DFT results

Task: estimate the DFT-PBEsol result for LiCoOSe (R3m, no. 160) (at 6 GPa).
Answer: relative change in volume ΔV/V0 -8.741 %

Task: estimate the r²SCAN+rVV10 result for NbSeTe (P63mc).
Answer: heat of formation -0.75 eV atom⁻¹

Task: estimate the DFT (r2SCAN) result for omega-phase Nb (remark: without LO-TO splitting).
Answer: highest phonon wavenumber at q = 0 (without LO–TO splitting) 198 cm^-1

Q: What does SevenNet-0 (machine-learned potential) give for Zr2NbN3 (P-6, no. 174)?
A: The volume per atom is 12.8 Å³ per atom.

Task: estimate the DFT-PBE result for GaAlN2 (R3m, no. 160) (ε_biax = +3% in the (0001) plane).
Answer: volume per atom 11.8 Å³ per atom

Q: What does DFT (r2SCAN) give for SrAl2ZrO6 (R32, no. 155) (remark: doubtful)?
A: The directional harmonic mean hole mass ⟨1/mh*⟩⁻¹ is 1.758 m0.

Q: What does DFT-PBEsol give for Ta2O5 (I4/mmm) (remark: doubtful: it includes the strain energy of another functional's geometry)?
A: The heat of formation is -2.75 eV atom⁻¹.
Experimentally, Ta2O5 (phase not stated) has a formation enthalpy of -2060 kJ/mol.

Q: What does hybrid DFT (HSE06) give for Tl2VCS (P-6m2, no. 187)?
A: The theoretical Eg is 0.00 eV.

Task: estimate the DFT (r2SCAN) result for In5Al3N8 (C2/m).
Answer: conduction-band effective mass 0.17 m0

Task: estimate the rev-vdW-DF2 result for GaN (P63/mmc, no. 194).
Answer: density 4.395 g/cc, mean nearest-neighbour (NN) spacing 1.849 Å, unit cell dimension a 3.203 Å, unit cell dimension c 7.121 Å and avg. NN distance at the Ga site (3 neighbors) 1.849 Å
Experiment gives GaN (hexagonal, P63mc) a density of 6.1 g/cm³ (293 K).

Task: estimate the DFT-PBE result for HfZr3O8 (P-4m2, no. 115) (+1.5% biaxial strain in (001), no Poisson relaxation).
Answer: theoretical Eg 3.88 eV

Q: What does DFT-PBE give for Nb8Co3Zn (C222)?
A: The net spin moment is 0.00 μ_B/atom.

Task: estimate the DFT (r2SCAN) result for CoPd (P4/mmm, no. 123) (ferromagnetically ordered).
Answer: theoretical Eg 0.00 eV
As measured, Pd0.5Co0.5 (alloy) has a band gap of 0 eV (metallic, no gap).

Task: estimate the PBE+D3(BJ) result for K6ZnTe4 (P63mc, no. 186) (remark: doubtful: it includes the strain energy of another functional's geometry).
Answer: heat of formation -0.97 eV atom⁻¹

Task: estimate the r²SCAN+rVV10 result for Nb3AsP2 (C2, no. 5).
Answer: heat of formation -1.02 eV atom⁻¹

Task: estimate the DFT-PBE result for LiBiI4 (Imma, no. 74) (ε_biax = +0.5% in the (001) plane) (remark: doubtful).
Answer: directional harmonic mean hole mass ⟨1/mh*⟩⁻¹ 1.648 m0

Q: What does DFT (r2SCAN) give for Fe3PdPtNi (P3m1) (remark: doubtful: it includes the strain energy of another functional's geometry)?
A: The heat of formation is -0.06 eV atom⁻¹.

Task: estimate the DFT-PBEsol result for Fe3Ni2 (C2/m, no. 12) (uniaxial strain ε = -1.5% along [001]).
Answer: density of states within about 0.2 eV of the Fermi energy 1.118 states/eV per atom, electron spin polarization in an energy window around EF -40.97 %, highest spin moment of any atom 2.478 μB, E_strained − E_unstrained 3.008 meV atom⁻¹ and uniaxial normal stress (compression negative) -5.429 GPa
Measurements on unstrained Fe0.6Ni0.4 (alloy, Fm-3m) find an ordered moment of 2.44 μB (polycrystal, for Fe, 298 K, disordered, neutron scattering).

Q: What does DFT (LDA) give for Ti2S3Se (P3m1) (-1.6% biaxial strain in the (0001) plane)?
A: The theoretical Eg is 0.00 eV.

Task: estimate the PBE+U result for In2CrNiO6 (P21/c).
Answer: highest spin moment of any atom 2.240 μB

Q: What does MACE-MPA-0 (machine-learned potential) give for MgCdMnO3 (P3m1)?
A: The K0 is 84 GPa.

Task: estimate the DFT-PBEsol result for CaMg2N2 (P-3m1, no. 164).
Answer: conduction-band effective mass 0.22 m0

Task: estimate the DFT (r2SCAN) result for NaBiTi2O6 (R3, no. 146) (+1.6% uniaxial deformation along [0001], cell otherwise fixed).
Answer: static εr 75.5
As measured, unstrained Bi0.5Na0.5TiO3 (alloy, rhombohedral perovskite, R3c) has a static permittivity of 525 (ceramic, at 1 MHz).

Task: estimate the MACE-MPA-0 (machine-learned potential) result for ZrTa8AlC6 (P-6m2, no. 187).
Answer: volume per atom 13.1 Å³ per atom

Q: What does PET-MAD-S 1.6 (machine-learned potential) give for Sn3P4 (P63/m, no. 176)?
A: The heat of formation is 0.23 eV atom⁻¹.

Task: estimate the PET-OMat-S (machine-learned potential) result for Sr2ZrVO6 (P4/mmm, no. 123) (ε_biax = +4.5% in the (001) plane).
Answer: volume per atom 14.0 Å³ per atom

Task: estimate the DFT-PBEsol result for AgCu3As4S4 (Pm, no. 6) (ε_biax = -1% in the (001) plane).
Answer: unit cell dimension a 5.439 Å, cell parameter along the b axis 3.756 Å, unit cell dimension c 11.54 Å, density 5.116 g/cc, mean nearest-neighbour (NN) spacing 2.278 Å and minimum first-shell coordination distance d_min of Cu 2.246 Å

Task: estimate the PET-OMat-S+D3(BJ) (machine-learned potential) result for Mo2Se3Te (P3m1, no. 156) (ε_biax = +0.75% in the (0001) plane).
Answer: E_strained − E_unstrained 1.452 meV atom⁻¹ and average in-plane stress (tensile positive) 1.472 GPa

Q: What does PET-OMAD-S (machine-learned potential) give for PtAgCu2 (P4/mmm, no. 123)?
A: The heat of formation is -0.05 eV atom⁻¹.

Q: What does PBE0@PBE give for CsRbSnF6 (P3m1, no. 156) (ε_biax = +1% in the (10-10) plane)?
A: The theoretical Eg is 8.59 eV.

Q: What does PET-OMat-S (machine-learned potential) give for AlB2-type VB2 (P6/mmm)?
A: The volume per atom is 7.9 Å³ per atom.
Experimentally, it has a volume of 7.93 Å³/atom (295 K, diffraction).

Task: estimate the r²SCAN+rVV10 result for PbBr2 (Pnma, no. 62) (uniaxial strain ε = -2% along [100]).
Answer: volume per atom 35.3 Å³ per atom